Simulation summary

Hf₆SnBi₂ in P6̄2m, +3% uniaxial strain along [0001]; DFT (PBEsol); volume per atom 22.6 Å³ per atom
La₄Zn₂Al in R3̄m; DFT (PBEsol); volume per atom 27.4 Å³ per atom
CH₇N₇O₄ in Pc, at 4.5 GPa; DFT-LDA; volume per atom 7.3 Å³ per atom [observed: CH7N7O4 (Pc) at ambient pressure: volume 9.59 Å³/atom (293 K, diffraction)]
Zn₂AlNS₂ in Cmc2₁; SevenNet-0+D3(BJ) (machine-learned potential); volume per atom 16.2 Å³ per atom
Nb₂V₂Pt in Pm, Pm order with 52% unlike pairs; PET-MAD-S 1.6 (machine-learned potential); volume per atom 15.6 Å³ per atom
Ni2FeAl in Fm-3m; AM05; volume per atom 11.3 Å³ per atom
TaGe in Fm3̄m; AM05; volume per atom 17.6 Å³ per atom
ZnInGeN₃ in Cc; HSE06 hybrid DFT; volume per atom 12.6 Å³ per atom
ordered Y₃Ru₂Zn₀.₅Cd₀.₅ in P4/mmm; DFT (PBEsol); volume per atom 20.4 Å³ per atom
Ta₃Co₂Cu in P4/mmm; BEEF-vdW; volume per atom 14.6 Å³ per atom
Cd3Mg3Se2Te4 in Cm; MACE-MPA-0 (machine-learned potential); volume per atom 33.4 Å³ per atom
Li₄HF₃ in Pm3̄m, -0.75% uniaxial strain along [111]; DFT-LDA; volume per atom 7.7 Å³ per atom
CeAu2Ga2 in I4/mmm; DFT (PBEsol); volume per atom 19.7 Å³ per atom
Cr6GaP in Pm-3; r2SCAN+rVV10; volume per atom 11.2 Å³ per atom
Ti₃Ag₃Ir₂ in R3̄m; r2SCAN meta-GGA; volume per atom 15.9 Å³ per atom
Mg₇Se₅Te₂ in R3m, +2% uniaxial strain along [11-20]; r2SCAN meta-GGA; volume per atom 28.4 Å³ per atom
InAl₃N₃As in Cm; PET-OMat-S (machine-learned potential); volume per atom 17.0 Å³ per atom
Sc₂Pt₂Ge₃ in Cmcm; r2SCAN meta-GGA; volume per atom 17.6 Å³ per atom
Cu₂SnO₄ in C2/m; DFT (PBEsol); volume per atom 11.8 Å³ per atom
WS3 in Pm-3m, +1% uniaxial strain along [111]; PET-OMat-S (machine-learned potential); volume per atom 25.7 Å³ per atom
PdNi₄Cu₄In₃ in P3m1; DFT (PBEsol); volume per atom 13.4 Å³ per atom
Hf₄C₂AsSe in P6̄m2; r2SCAN meta-GGA; volume per atom 15.8 Å³ per atom
ZrIr in Pmma; r2SCAN meta-GGA; volume per atom 17.9 Å³ per atom [observed: ZrIr (Pm-3m): volume 18.26 Å³/atom (diffraction)]
CaCu2O2 in I41/amd; r2SCAN meta-GGA; volume per atom 13.1 Å³ per atom